First-principles data

1. ordered Cd<sub>0.5</sub>Zn<sub>0.5</sub>Se [P6<sub>3</sub>mc], -1.5% isotropic strain within the (0001) plane: Stillinger-Weber (force field) (remark: without LO-TO splitting) highest Γ-point phonon frequency 323 cm-1
2. Fe2 Mn1 Ni3 [Pmmm], -3.6% biaxial (100) strain at constant perpendicular cell length: MEAM (force field) E<sub>strained</sub> − E<sub>unstrained</sub> 43.08 meV per atom, direction-averaged in-plane stress σ<sub>ip</sub> (positive for tension) -18.19 GPa
3. zinc-blende GaP [F-43m]: LDA (remark: without LO-TO splitting) highest Γ-point phonon frequency 364 cm-1 [expt.: highest zone-centre phonon = 365 cm⁻¹ (zincblende, quoted experimental phonon frequency)]
4. Ga2 In1 O6 Sc1 [R3], -1.5% isotropic strain within the (0001) plane: PET-MAD-S 1.6 (machine-learned potential) E<sub>strained</sub> − E<sub>unstrained</sub> 6.557 meV per atom, direction-averaged in-plane stress σ<sub>ip</sub> (positive for tension) -6.499 GPa
5. ZrHf2S4Se2 [P3m1], +0.5% biaxial strain in the (0001) plane: PET-MAD-S 1.6+D3(BJ) (machine-learned potential) cell volume per atom 23.5 A^3/atom
6. Ba2 O6 Sn1 Ti1 [P4/mmm]: PBE cell volume per atom 13.9 A^3/atom
7. Al2 C1 S1 [P3m1], -1.6% isotropic strain within the (11-20) plane: MACE-MPA-0 (machine-learned potential) E<sub>strained</sub> − E<sub>unstrained</sub> 5.202 meV per atom, direction-averaged in-plane stress σ<sub>ip</sub> (positive for tension) -3.350 GPa
8. Ge2 Sb1 Sc1 Te5 [P3m1], under uniaxial strain of +1.6% in the [1-100] direction: rev-vdW-DF2 cell volume per atom 29.4 A^3/atom
9. Ba2 Ge4 Ni5 [C2/m], +0.8% isotropic strain within the (010) plane: r2SCAN maximum distance from Ba to its first-shell neighbors 4.115 Å, strain component in the direction normal to (010) -0.393 %
10. Cd2 S3 Se2 Zn3 [R3m]: MACE-MPA-0+D3(BJ) (machine-learned potential) (remark: without LO-TO splitting) highest Γ-point phonon frequency 324 cm-1
11. Hf3 S8 Sn1, 2D sheet: r2SCAN EA 6.35 eV
12. C2 Nb1 Ti1 [P4/mmm]: PBE compression modulus 278 GPa
13. Ga2 Se1 Te2, 2D sheet: PET-OMat-S (machine-learned potential) (remark: without LO-TO splitting) highest Γ-point phonon frequency 163 cm-1
14. As1 Ga3 P2 [P3m1], +0.8% isotropic strain within the (0001) plane: PBEsol cell length a 3.928 Å, c-axis lattice parameter 9.509 Å, density 4.523 g/cm³, mean nearest-neighbour distance 2.373 Å, shortest P–X distance (X in the first shell) 2.353 Å, maximum distance from P to its first-shell neighbors 2.389 Å
15. Co1 Fe2 Ni1 [Pmmm], +3% isotropic strain within the (100) plane: LAK density of electronic states g(E) within roughly 0.2 eV on either side of the Fermi level 0.558 states/eV per atom, average v<sub>F</sub> 4.413 10⁵ m/s, spin polarisation in the vicinity of the Fermi level -57.39 %, largest local spin magnetic moment μ<sub>spin</sub> 2.957 μB
16. Ba4 K1 O1 Sb3 [I4/mcm]: PBE elastic stiffness c33 47.22 GPa, elastic stiffness c44 17.82 GPa, VRH Poisson's ratio 0.230, polycrystalline longitudinal sound velocity 3.123 km s⁻¹, polycrystalline transverse sound velocity 1.849 km s⁻¹, Debye temperature Θ<sub>D</sub> from the average sound velocity 182.8 K
17. Ag2 Pb1 Se4 Sn1 [I-4], +2.25% shear deformation between [110] and [001]: PBE E<sub>strained</sub> − E<sub>unstrained</sub> 0.012 meV per atom, tangential stress 0.008 GPa
18. Mg2CdZn5O8 [R3m], -0.75% biaxial strain in the (0001) plane: PBE E<sub>strained</sub> − E<sub>unstrained</sub> 1.309 meV per atom, direction-averaged in-plane stress σ<sub>ip</sub> (positive for tension) -1.629 GPa
19. Al2 Ga1 In2 P5 [Cm], +0.75% isotropic strain within the (100) plane: GLLB-SC calculated VBM–CBM gap 2.67 eV
20. SnGeO4 [I41/a]: HSE06@PBE calculated minimum vertical band gap 2.975 eV
21. Cu1 Ga1 O6 Zn4 [P2/m]: PBEsol formation energy from the elements -1.26 eV/atom
22. Cu1 O2 Zn1 [P-4m2]: SevenNet-l3i5 (machine-learned potential) elastic stiffness c44 32.00 GPa
23. O8 Ti3 W1 [Cmmm]: r2SCAN (remark: doubtful: it includes the strain energy of another functional's geometry) formation energy from the elements -3.01 eV/atom
24. Sn2GeSiO8 [Pm], +0.5% biaxial strain in the (001) plane: PBE cell length a 4.577 Å, length of lattice vector b 3.056 Å, c-axis lattice parameter 9.212 Å, density 6.007 g/cm³, mean nearest-neighbour distance 1.919 Å, shortest Si–X distance (X in the first shell) 1.770 Å